First-principles data

Co₂SrGeN(100) [Cmcm], 5.8 Å slab
functional: HSE06
near-Fermi-level density of states (DOS, window half-width ≈ 0.2 eV): 0.443 states/eV per atom

Ca₅SrSSe₃Te₂ [Cm]
functional: HSE06
ΔE_f: -2.07 eV/atom

Al₉CoMo₂ [P1], neutral aluminum vacancy (site 1 of 5), pure-element reservoirs, 36-atom supercell
functional: LDA
remark: doubtful: it includes the strain energy of another functional's geometry
formation enthalpy: 1.47 eV

BiCaKI₆ [P312]
functional: r2SCAN+D3(BJ)+SOC
remark: doubtful
electron band mass: 1.14 m0

B2 RuAl [Pm-3m], W substituting for Ru, 1 in 32
functional: TM
near-Fermi-level density of states (DOS, window half-width ≈ 0.4 eV): 0.719 states/eV per atom

GeAs₂Te₄ [R3̄m], 2D sheet, 1 ML
functional: TASK
valence band maximum below the vacuum level: 4.56 eV

Co₂LaBP [I4mm], yttrium-for-lanthanum substitution, 1 of 5 replaced
functional: r2SCAN+SOC
near-Fermi-level density of states (DOS, window half-width ≈ 0.4 eV): 0.549 states/eV per atom

MgAuAg3 [C2/c], Li substituting for Mg, 1 in 6
functional: r²SCAN
substitutional energy: 0.10 eV

ZnVO3 [Cmcm], (010) surface, 10.2 Å film
functional: HSE06
maximum atom-resolved spin moment: 0.788 Bohr magnetons

Sc₂MgSe(112̄0) [R3̄m], 9.0 Å slab
functional: r2SCAN+D3(BJ)-ATM
near-Fermi-level density of states (DOS, window half-width ≈ 0.2 eV): 0.814 states/eV per atom

ZnAgHf(101̄0) [P6̄2m], 6.7 Å slab
functional: MACE-MPA-0 (machine-learned potential)
surface energy σ: 1.45 J/m²

monoclinic NbLaO₄, arsenic-for-niobium substitution, 1 of 4 replaced
functional: DD-r2SCANH
calculated largest gap near E_F: 6.859 eV
calculated energy separation between the highest filled and lowest empty states: 6.859 eV
experimental value: undoped NbLaO4 (monoclinic fergusonite, C2/c): band gap 4.35 eV (powder, UV-vis diffuse reflectance)

Zr2Ag3 [I4/mmm], Nb substituting for Zr, 1 in 10
functional: GGA-PBEsol
substitutional energy: 0.82 eV

C40 CrSi₂, lithium-for-silicon substitution, 1 of 18 replaced
functional: GGA-PBEsol
remark: doubtful
total magnetic moment per cell: 0.217 Bohr magnetons
maximum atom-resolved spin moment: 0.050 Bohr magnetons

BaNiO2 [Cmcm], Ir substituting for Ni, 1 in 8
functional: HSE06
calculated largest gap near E_F: 1.713 eV
calculated energy separation between the highest filled and lowest empty states: 1.713 eV
total magnetic moment per cell: 1 Bohr magnetons
maximum atom-resolved spin moment: 0.505 Bohr magnetons

Al₃Cu₄W [P4/mmm]
functional: EAM (force field)
remark: doubtful: it relaxed to a cell whose proportions differ from the given one's by over 8%
second-order elastic constant C44: 57.17 GPa
Poisson's ratio from the Hill-averaged bulk and shear moduli: 0.367
longitudinal sound velocity v_l (polycrystalline): 4.495 km/s
v_t (polycrystal): 2.059 km/s
θ_D from the mean sound velocity: 284.4 K

Sr2LaTaO6 [C2/m]
functional: GGA-PBEsol
mean clamped-ion dielectric constant: 4.505
directionally averaged long-wavelength refractive index: 2.123

SnCdP₂ chalcopyrite, palladium-for-tin substitution, 1 of 8 replaced
functional: MACE-MPA-0 (machine-learned potential)
substitutional energy: 0.77 eV

NiTi₃ [P4/mmm]
functional: r²SCAN
near-Fermi-level density of states (DOS, window half-width ≈ 0.4 eV): 1.127 states/eV per atom

V5InC2 [Immm]
functional: HSE06
ΔE_f: -0.40 eV/atom

BiSb5Se3Te6 [P3m1], neutral Se interstitial, 45-atom cell
functional: optB88-vdW
calculated largest gap near E_F: 0.226 eV
calculated energy separation between the highest filled and lowest empty states: 0.226 eV

Sr3Pt7Au2 [C2/m], neutral Pt vacancy (6-fold site), 36-atom cell
functional: r²SCAN
near-Fermi-level density of states (DOS, window half-width ≈ 0.4 eV): 0.445 states/eV per atom

Bi₃Sr₅O [Fmmm], neutral strontium-on-bismuth antisite defect (site 1 of 3), pure-element reservoirs, 36-atom supercell
functional: GGA-PBEsol
formation enthalpy: 3.48 eV

Pd9ZnBi2 [P4/mmm]
functional: GGA-PBEsol
second-order elastic constant C33: 205.8 GPa
second-order elastic constant C44: 69.89 GPa
Poisson's ratio from the Hill-averaged bulk and shear moduli: 0.356

NiFe₇ [R3̄m], neutral iron vacancy (site 4 of 4), 32-atom supercell
functional: r²SCAN
near-Fermi-level density of states (DOS, window half-width ≈ 0.4 eV): 0.549 states/eV per atom
electron spin polarization in an energy window around E_F: -47.93 %
total magnetic moment per cell: 75.1 Bohr magnetons
maximum atom-resolved spin moment: 2.912 Bohr magnetons

Hg₅CdTe₆ [P1], gold-for-mercury substitution (site 3 of 5), 1 of 10 replaced
functional: TM
remark: doubtful: it includes the strain energy of another functional's geometry
substitutional energy: 0.77 eV

YHf4Co5 [P4/mmm], (101) surface, 9.2 Å film
functional: HSE12s
net magnetic moment μ: 0.44 μB/atom

W4C3 [R-3m], (11-20) surface, 4.5 Å film
functional: r2SCAN+rVV10
vacuum work function: 4.61 eV

Ba2Cu6P3 [P-62m], (10-10) surface, 6.7 Å film
functional: r2SCAN+SOC
vacuum work function: 2.37 eV

Sc₃CP [Cmcm]
functional: GGA-PBEsol
remark: without LO-TO splitting
highest-frequency Γ mode without LO–TO splitting: 521 1/cm

GeS₂ [I4̄2d], manganese-for-germanium substitution, 1 of 10 replaced
functional: HSE12s
calculated largest gap near E_F: 1.669 eV
calculated energy separation between the highest filled and lowest empty states: 0.205 eV
total magnetic moment per cell: 3 Bohr magnetons
maximum atom-resolved spin moment: 3.818 Bohr magnetons
experimental value: undoped GeS2 (amorphous): optical gap 3.15 eV

V₂Ta₃C₅(100) [C2/m], 13.3 Å slab
functional: GGA-PBEsol
surface energy σ: 3.56 J/m²